Simulation summary

Calculations on YSc2InN4 (Pmmm) with PBEsol yield a wavenumber of the lowest-lying optical phonon at the Brillouin zone centre (negative if imaginary) of 106.0 cm-1.
With PBE, we obtain for V2Hf3N5 (Immm, orthorhombic) (remark: doubtful: it includes the strain energy of another functional's geometry) a formation energy of -1.4 eV per atom.
With LDA+U, we obtain for ordered CuGa0.5Al0.5O2 (P-3m1, trigonal) (+1.2% biaxial strain in the (10-10) plane) a theoretical band gap Eg of 1.6 eV. As measured, unstrained CuGa0.5Al0.5O2 (alloy, R-3m) has a band gap of 2.84 eV (optical absorption).
Calculations on ordered In0.75Ga0.25P0.25Sb0.5As0.25 (Pmm2, orthorhombic) (-3% uniaxial strain along [001], other dimensions held) with PBEsol (remark: without LO-TO splitting) yield a highest optical phonon frequency at Γ of 312 cm-1.
With SevenNet-0 (machine-learned potential), we obtain for ordered Hf0.5Ti0.5O2 (P-4m2, tetragonal) (on the lattice of HfSnO4) (remark: without LO-TO splitting) a highest optical phonon frequency at Γ of 606 cm-1.
Calculations on MoZrS4 (P-6m2, hexagonal) with GFN1-xTB (tight binding) (remark: doubtful: it relaxed to a cell whose proportions differ from the given one's by over 8%) yield a Voigt–Reuss–Hill shear modulus of 20.16 GPa, an aggregate Young's modulus Y (VRH) of 53.70 GPa, a c11 of 128.0 GPa, a c12 of 54.69 GPa and a c13 of 17.11 GPa.
Calculations on TiLi4O4 (Cmcm, orthorhombic) (+1% uniaxial strain along [001], other dimensions held) with GLLB-SC yield a theoretical band gap Eg of 7.2 eV.
Calculations on rock-salt LaSb (Fm-3m) (+1% biaxial strain in the (001) plane) with vdW-DF2 yield an atomic volume of 39 Å3/atom. Experiment gives unstrained LaSb (Fm-3m) a volume of 34.17 Å³/atom (diffraction).
Calculations on BiCuS2 (I-42d, tetragonal) (on the lattice of CuInS2) with r²SCAN0 yield a theoretical minimum direct band gap of 1.857 eV. When unstrained BiCuS2 (Pnma) is measured, the band gap is 1.65 eV (approximate value).
With PBEsol, we obtain for famatinite Ga0.75Al0.25As (+1.5% biaxial strain in the (100) plane) an atomic volume of 23 Å3/atom.
With PBE, we obtain for NiPtSi2 (Pmn21, orthorhombic) (Pm order with 100% unlike pairs) an atomic volume of 14 Å3/atom.
With PET-OMat-S (machine-learned potential), we obtain for MnHfP (P4/nmm, tetragonal) a c44 of 117.0 GPa.
With PBE, we obtain for IrTiO3 (R3c, rhombohedral) a near-Fermi-level density of states (DOS, window half-width ≈ 0.2 eV) of 0.631 states/eV per atom, a spin polarisation near the Fermi level of 68.16 % and a largest single-site spin moment (m_max) of 0.516 μ_B.
Calculations on TbCo8As2P3 (Pmmn) with PBE yield an atomic volume of 13 Å3/atom.
With MACE-MPA-0+D3(BJ) (machine-learned potential), we obtain for ordered GaSe0.5S0.5 (P-6m2, hexagonal) a formation energy of -0.7 eV per atom.
Calculations on CrSe (P63/mmc, hexagonal) with SevenNet-0 (machine-learned potential) (remark: not the ground state) yield an atomic volume of 19 Å3/atom. Experimentally, it has a volume of 17.97 Å³/atom (diffraction).
With PBE+D3(BJ), we obtain for HfV4S5Se5 (P3m1) (at 4 GPa) (remark: doubtful) a spin polarisation near the Fermi level of 12.03 %.
Calculations on ordered Sc0.5Al0.5BN2 (P1, triclinic) (P1 order with 56% unlike pairs) with optB86b-vdW (remark: doubtful: it includes the strain energy of another functional's geometry) yield a configurational energy (Pm ordering taken as zero) of -239.8 meV per atom.
Calculations on CoIn (Pm-3m, cubic) with PW91 yield a near-Fermi-level density of states (DOS, window half-width ≈ 0.2 eV) of 0.629 states/eV per atom, an average electron speed at the Fermi level of 4.226 10⁵ m/s, a spin polarisation near the Fermi level of 28.31 % and a largest single-site spin moment (m_max) of 0.473 μ_B.
With PBE, we obtain for trirutile Cr2TeO6 (+1.5% biaxial strain in the (001) plane) (remark: not the ground state; doubtful) an E_strain of 4.689 meV per atom.
Calculations on CoBaSO (Cmcm, orthorhombic) with PBEsol yield a net spin moment of 0.7 μ_B/atom.
Calculations on HgBrI (P-4m2) with PET-OMAD-S+D3(BJ) (machine-learned potential) yield an atomic volume of 33 Å3/atom.
Calculations on Sn2Si4C3Ge3 (P3m1, trigonal) with PBE+SOC yield a near-Fermi-level density of states (DOS, window half-width ≈ 0.4 eV) of 0.103 states/eV per atom.
With PET-OMAD-S (machine-learned potential), we obtain for TiGeSiO6 (P2, monoclinic) (-3% uniaxial strain along [010], other dimensions held) an E_strain of 6.138 meV per atom and an axial stress under uniaxial loading (tensile positive) of -3.954 GPa.
Calculations on Ba2ZrMoO6 (Fm-3m) (-3.6% uniaxial strain along [111]) with PW91 yield a net spin moment of 0.1 μ_B/atom.
With PBEsol, we obtain for PbCdSSe (P3m1, trigonal) (remark: doubtful) a CBM effective mass of 0.23 m0.
Calculations on Ag5As (R32, rhombohedral) (+0.8% biaxial strain in the (0001) plane) with PET-OMAD-S (machine-learned potential) yield an atomic volume of 17 Å3/atom.
Calculations on stannite Cu2ZnSiS4 (I-42m) with MACE-MPA-0 (machine-learned potential) yield a formation energy of -0.6 eV per atom.
Calculations on NbTi2N3 (Immm, orthorhombic) (+2.25% biaxial strain in the (001) plane) with r2SCAN yield a largest Nb–ligand distance in the first coordination shell of 2.203 angstrom and an out-of-plane strain normal to (001) of -1.547 %.
With PBE, we obtain for TaWMo2 (P2/m) an atomic volume of 16 Å3/atom.
With PBE, we obtain for HAuO2 (Pmn21, orthorhombic) (at 10 GPa) a cell parameter a of 3.532 angstrom, a lattice parameter b of 4.243 angstrom, a c-axis length of 5.135 angstrom, a volumetric mass density of 9.925 g/cc, a mean nearest-neighbor separation of 1.402 angstrom and a mean bond length between the Au site and its 6 nearest neighbours of 2.175 angstrom.
With GFN1-xTB (tight binding), we obtain for Ge9Sn2Si (Cm) (+0.75% uniaxial strain along [001]) an atomic volume of 25 Å3/atom.